Computed values

monoclinic Sn2Si3C4Ge in Cm, (001) plane strained biaxially by +1%
functional: SevenNet-l3i5 (machine-learned potential)
cell volume per atom: 15 Å³ per atom

monoclinic Ga3AlO6 in Cm, +4.5% [100]/[010] shear strain
functional: SevenNet-0 (machine-learned potential)
energy relative to the unstrained structure: 5.888 meV atom⁻¹
shear stress τ: 3.981 GPa

orthorhombic SnSiO4 in Pmn21
functional: r2SCAN
cell volume per atom: 10 Å³ per atom

tetragonal TiNbO4 in I41/a
functional: LAK
computed band gap: 0.0 eV

tetragonal FeNi in P4/mmm, at the lattice parameters of FePt
functional: SCAN
net spin moment: 1.9 μB per atom
observed: unstrained Fe0.5Ni0.5 (alloy, Fm-3m): saturation moment per atom = 1.65 μB (magnetisation)

PrFe2Ge2 in I4/mmm, +2.25% shear strain between [100] and [001]
functional: PBEsol
remark: doubtful
average DOS within approximately ±0.2 eV of the Fermi level: 1.414 states/eV per atom
spin polarisation near the Fermi level: 61.03 %
largest on-site spin moment: 1.881 μ_B
energy relative to the unstrained structure: 1.848 meV atom⁻¹

Sb4Se5S, 2D sheet, uniaxially strained in-plane by -0.8%, normal to a shortest lattice vector
functional: PBEsol
electron effective mass: 0.25 mₑ

SnO2, 2D sheet
functional: SCAN
enthalpy of formation: -1.6 eV per atom

GaAlAsSb in Pmm2
functional: PET-MAD-S 1.6 (machine-learned potential)
enthalpy of formation: -0.4 eV per atom

orthorhombic Nb3B4 in Immm, (001) plane strained biaxially by -2%
functional: PET-OMAD-S (machine-learned potential)
cell volume per atom: 10 Å³ per atom
observed: unstrained Nb3B4 (Immm): volume = 10.97 Å³/atom (diffraction)

monoclinic PtPdNi2 in C2/m, under uniaxial strain of +2% in the [100] direction
functional: r2SCAN
average DOS within approximately ±0.2 eV of the Fermi level: 0.649 states/eV per atom
mean carrier speed at the Fermi energy: 4.643 10⁵ m/s
spin polarisation near the Fermi level: -48.89 %
largest on-site spin moment: 0.962 μ_B

TiTaO4 in P-4m2
functional: r2SCAN
cell volume per atom: 10 Å³ per atom